Calculated properties

[GGA-PBEsol] Ni3Sn [No. 59]: lattice constant a = 4.206 angstrom, length of lattice vector b = 5.256 angstrom, unit-cell edge length c = 4.493 angstrom
[GGA-PBEsol] RuIr [P-6m2]: average volume per atom = 13.7 A^3/atom
[GGA-PBEsol] HfSiC2(11-20) [No. 186], 5.0 Å film: ionization potential (IP) = 3.93 eV
[PBEsol+D3(BJ)] NaCl: bulk elastic modulus = 30 GPa [experimental value: bulk modulus = 24 GPa (300 K)]
[HSE] MgGeO3(100) [No. 12], 18.5 Å film: computed lowest direct bandgap = 4.709 eV [experimental value: bulk MgGeO3 (Pbca): optical gap = 5.68 eV (polycrystal, 295 K, diffuse reflectance)]
[GGA-PBE] HfWO4(100) [No. 119], 6.0 Å film: mean nearest-neighbour (NN) spacing = 1.910 angstrom, distance between the top and bottom atomic planes of the slab = 5.981 angstrom, minimum interatomic distance = 1.791 angstrom
[PET-OMAD-S (machine-learned potential)] Cu6GaSn [P-6m2], Hg substituting for Ga, 1 in 6: substitutional energy = 0.54 eV
[LDA] CaZnF4(001) [No. 88], 11.0 Å film: computed lowest direct bandgap = 4.891 eV
[LDA] Pb2SSe [P4mm], (110) surface, 15.3 Å film (remark: doubtful: it includes the strain energy of another functional's geometry): surface energy = 0.41 J m-2
[LDA] HfTiS4 [No. 10], isolated sheet, 2 layers (remark: doubtful: the gap is so narrow that the bands may be inverted): CBM effective mass = 0.39 m_0
[GGA-PBE] TaB(001) [No. 225], 9.2 Å film: D(E) averaged from about 0.2 eV below to about 0.2 eV above E_F = 0.205 states/eV per atom
[PET-OMat-S (machine-learned potential)] CoAg [P4/nmm], (110) surface, 3.9 Å film: surface energy = 1.35 J m-2
[GGA-PBE] PtCu4 [Immm], (001) surface, 19.5 Å film: E_vac − E_F = 4.08 eV
[PBEsol+D3(BJ)] Au3In2Bi(010) [No. 12], 8.1 Å film (remark: doubtful: it includes the strain energy of another functional's geometry): surface energy = 0.89 J m-2
[GGA-PBEsol] C14 ScOs2: D(E) averaged from about 0.4 eV below to about 0.4 eV above E_F = 0.899 states/eV per atom
[rev-vdW-DF2] Cr3AlO4Cl4 [No. 38], isolated sheet, 1 layer: formation energy from the elements = -1.90 eV atom⁻¹
[PBE+D3(BJ)] Al2TeSe [R3m], sheet, 2 layers: mean nearest-neighbour (NN) spacing = 2.550 angstrom, out-of-plane distance between the outermost atoms = 13.36 angstrom, mean interlayer spacing ⟨d⟩ = 8.341 angstrom
[HSE] Pb3Se2Te(010) [No. 11], 4.4 Å film: ionization potential (IP) = 5.16 eV
[GGA-PBEsol] AlN, thin film exposing the (110) face, about 9 Å thick: lattice constant a = 2.859 angstrom, length of lattice vector b = 4.044 angstrom, mean nearest-neighbour (NN) spacing = 1.943 angstrom, out-of-plane distance between the outermost atoms = 7.075 angstrom
[PBE+D3(BJ)] TiSbSe2Te2 [Pm], sheet, 1 layer: cleaving energy = 0.46 J m-2
[r²SCAN] In2Ga2AlAs5 [Cm], neutral As vacancy (next to 3 Ga and 1 In), 30-atom cell: mean outward NN displacement Δr around the defect = -0.190 angstrom, largest host-atom relaxation distance = 0.982 angstrom
[MACE-MPA-0 (machine-learned potential)] GaAl3N3P [P3m1] (remark: without LO-TO splitting): highest optical phonon frequency at Γ = 695 1/cm
[GGA-PBEsol] Al2PAs(010) [No. 8], 9.9 Å film (remark: doubtful: it includes the strain energy of another functional's geometry): surface energy = 0.89 J m-2
[r²SCAN] α-NiS [P63/mmc], (11-20) surface, 3.4 Å film: surface energy = 0.18 J m-2
[GGA-PBEsol] Li4Zn4AsP3 [No. 215] (remark: doubtful): average high-frequency dielectric constant = 10.50, n_avg (long-wavelength limit, mean over directions) = 3.240
[GGA-PBEsol] Hf2Ta3NbN6 [P-6m2], neutral Nb-on-Hf antisite, 48-atom cell, from the pure elements: formation enthalpy = 0.93 eV
[GGA-PBEsol] Zr4C3N [No. 166]: D(E) averaged from about 0.4 eV below to about 0.4 eV above E_F = 0.177 states/eV per atom
[GGA-PBEsol] WGeSi [No. 123]: formation energy from the elements = -0.21 eV atom⁻¹
[r²SCAN] GaAlN2 [P3m1], C substituting for N (site 5 of 8), 4.17% C: computed largest spacing between adjacent energy levels near the Fermi level = 2.493 eV, computed energy gap between occupied and unoccupied states = 0.000 eV
[r²SCAN] InGaAlAs3 [No. 44], neutral vacant aluminum site, 30-atom cell, from the pure elements: formation enthalpy = 4.38 eV
[GGA-PBE] CsCl-type CoAl: D(E) averaged from about 0.4 eV below to about 0.4 eV above E_F = 0.418 states/eV per atom
[rSCAN] In4AlGaP4As2 [No. 21] (remark: doubtful: it includes the strain energy of another functional's geometry): formation energy from the elements = -0.44 eV atom⁻¹